Calculated properties

| formula | symmetry | system | observed | functional | remark | calculated E_gap [eV] |
|---|---|---|---|---|---|---|
| AlGa7P2As6 | Cm | - | - | GGA-PBEsol | - | 0.78 |
| ZnAl2P2I2 | - | free-standing 2D crystal | - | HSEsol | - | 2.50 |
| B3P2As | I-4m2, no. 119 | - | - | GFN1-xTB (tight binding) | - | 1.75 |
| xenotime yttrium phosphate(110) surface | - | 12.2 Å thick layer | bulk YPO4 (I41/amd): optical gap 8.55 eV (powder, 7 K, exciton peak in VUV luminescence excitation spectrum) | r²SCAN | - | 5.51 |
| MoTeSe | C2/m, no. 12 | free-standing 2D crystal, layer count 1 | - | r2SCAN+D3(BJ) | - | 1.36 |
| wurtzite copper(I) iodide | - | - | CuI (sphalerite, F-43m): band gap 2.95 eV (298 K, direct) | HSE | - | 2.60 |
| GeSb2SeTe3 | - | sheet | - | LDA | - | 0.23 |
| cadmium selenide | - | film with its surfaces parallel to the (110) planes, around 9 angstroms thick, outermost selenium swapped out for tellurium | - | HSE06@PBE | - | 1.95 |
| hcp cobalt(10-10) surface | - | 13.0 Å thick layer | bulk Co (P63/mmc): band gap 0 eV (a metal, no gap) | GGA-PBE | - | 0.00 |
| In5GaP6 | P31m, no. 157 | - | - | PBE+D3 | - | 0.57 |
| Ba2AgSb | Fm-3m, no. 225 | - | - | HSE06@PBE | - | 0.45 |
| 6H-ZnS | P63mc | (10-10) surface, 7.8 Å film | bulk ZnS (6H, P63mc): band gap 3.84 eV | GGA-PBE | - | 0.95 |
| A15 triniobium aluminide | - | - | band gap 0 eV (a metal, no gap) | GGA-PBEsol | - | 0.00 |
| GaBN2(11-20) surface | R3m, no. 160 | 7.2 Å thick layer | - | HSE06@PBE | - | 3.13 |
| zinc metagermanate ilmenite(11-20) surface | - | 7.5 Å thick layer | - | HSE06@PBE | - | 3.70 |
| 3R-MoSSe | - | free-standing 2D crystal, number of layers: 4 | MoSSe (P3m1): optical gap 1.68 eV (film, 1 layer, photoluminescence) | TPSS | - | 0.00 |
| BiSbSe3 | R3m, no. 160 | - | - | HSE | doubtful: the step to a band edge, which was taken from another method's bands, may not hold here | 0.22 |
| Hf2AsO2Cl | P21, no. 4 | - | - | PBEsol0 | - | 2.53 |
| orthorhombic vanadium pentoxide(010) surface | Pmmn, no. 59 | 11.5 Å thick layer | bulk V2O5 (Pmmn): band gap 2.3 eV | GGA-PBEsol | - | 1.21 |
| VBGe2 | P3m1 | (11-20) surface, 5.4 Å film | - | LDA | - | 0.00 |
| AgO4I | I-42m | (100) surface, 7.8 Å film | bulk AgO4I (I41/a): band gap 1.69 eV (direct) | RPBE | - | 0.47 |
| ordered Ta0.5Nb0.5P(010) surface | Imm2, no. 44 | 8.3 Å thick layer | - | HSE | - | 0.00 |
| TiCo6Ge6(10-11) surface | P6/mmm, no. 191 | 11.4 Å thick layer | - | LDA | - | 0.00 |
| Ta2BP(11-20) surface | R-3m, no. 166 | 8.3 Å thick layer | - | GGA-PBE | - | 0.00 |
| TiZrCN(110) surface | P4/mmm, no. 123 | 9.0 Å thick layer | - | r²SCAN | - | 0.00 |
| thortveitite-type indium disilicate | - | - | - | PBE0@PBE | - | 5.47 |
| M-type LuTaO4 | C2/c | (010) surface, 10.9 Å film | - | GGA-PBE | - | 3.62 |
| Ga2AlAs3(100) surface | Imm2, no. 44 | 4.1 Å thick layer | - | GGA-PBE | - | 1.74 |
| PdNi | P-6m2 | (11-20) surface, 5.3 Å film | - | GGA-PBEsol | - | 0.00 |
| copper | - | film with its surfaces parallel to the (0001) planes, around 8 angstroms thick, outermost copper swapped out for ruthenium | - | GGA-PBEsol | - | 0.00 |
| orthorhombic zinc silicon nitride | - | - | - | HSE06@PBE | - | 4.96 |
| rutile TiO2 | P42/mnm | (110) surface, 9.7 Å film | bulk TiO2 (rutile, P42/mnm): band gap 3.0 eV (direct) | GGA-PBEsol | - | 1.44 |